First-principles data

PBE gives Pd2ThLu in Amm2 a formation energy of -0.8 eV/atom.
the Bethe-Salpeter equation (on r2SCAN's bands, from HSE06's gap) predicts that α-lithium nitride (gap: HSE06) has a photon energy of the first bright exciton (counted from HSE06's gap) of 2.05 eV.
HSEsol predicts that TaAgRb2S4 in I-4 has a calculated band gap of 2.5 eV.
r²SCAN gives Co7Ti in Fm-3m a net magnetic moment of 1.3 μB/atom.
r2SCAN+rVV10 predicts that TiO2 in P-3m1 has a net magnetic moment of 0.0 μB/atom.
PBE predicts that ZrSb in Fm-3m has a net magnetic moment of 0.0 μB/atom.
HSE06 gives Ca4PbO5 in C2/m a calculated least direct gap of 3.55 eV.
PBE predicts that HoHg2 in P6/mmm has a formation energy of -0.4 eV/atom.
r2SCAN+rVV10 gives ReVO6 in R3 a density of 5.90 g/cm³, an energy above competing phases of 8 meV/atom and a cohesive energy of 5.77 eV/atom.
PBE predicts that V2CrC3 in P63/mmc has a net magnetic moment of 0.0 μB/atom.
PBE gives Ga7ZnZr2 in Pmmm a bulk modulus of 86 GPa.
r2SCAN+rVV10 gives Y2RbSbS5 in Cmc21 a volume of 26 Å³/atom.
PBE predicts that Al2RhLu2 in Immm has a net magnetic moment of 0.0 μB/atom.
HSE06 predicts that NaLi5(CO3)3 in P1 has a formation energy of -1.9 eV/atom.
r²SCAN predicts that LiSiBO4 in I-4 has a shear modulus of 76.8 GPa and a Young's modulus of 184 GPa.
r²SCAN gives alpha-sodium cobalt oxide a volume of 9 Å³/atom.
PBE gives IrTi3 in Pm-3m a net magnetic moment of 0.0 μB/atom.
HSEsol predicts that Ga2MgTe4 in I-4 has a calculated least direct gap of 2.42 eV, a density of 5.08 g/cm³ and an energy above competing phases of -9 meV/atom.
r²SCAN predicts that PbHgRh3S2 in R-3m has a volume of 19 Å³/atom.
r2SCAN+rVV10 predicts that YLuBr6 in Amm2 has a density of 5.52 g/cm³, an energy above competing phases of 30 meV/atom and a cohesive energy of 4.29 eV/atom.
r²SCAN gives NbOsLi2O6 in R-3 a largest atomic moment of 1.23 μB, a magnetisation of 0.00 T and a lead of parallel spins over the best other order of -374 meV per magnetic atom.
PET-MAD corrected by r2SCAN predicts that LaYSi2O7 in C2 (temperature: 1200) has a mean linear thermal expansion from 300 K to 1200 K in dynamics under a potential corrected by DFT of 4.8 10⁻⁶/K, a largest less least expansion among the cell's axes, from 300 K to 1200 K, in dynamics under a potential corrected by DFT of 3.0 10⁻⁶/K and a size of the mean linear thermal expansion from 300 to 1200 K of 4.8 10⁻⁶/K.
In experiments on LiAlH4 (P21/c), the volume is 11.47 Å³/atom (diffraction). r²SCAN predicts that LiAlH4 in C2221 has a volume of 14 Å³/atom.
r2SCAN+U predicts that Fe5CoO8 in F-43m has a net magnetic moment of 0.9 μB/atom.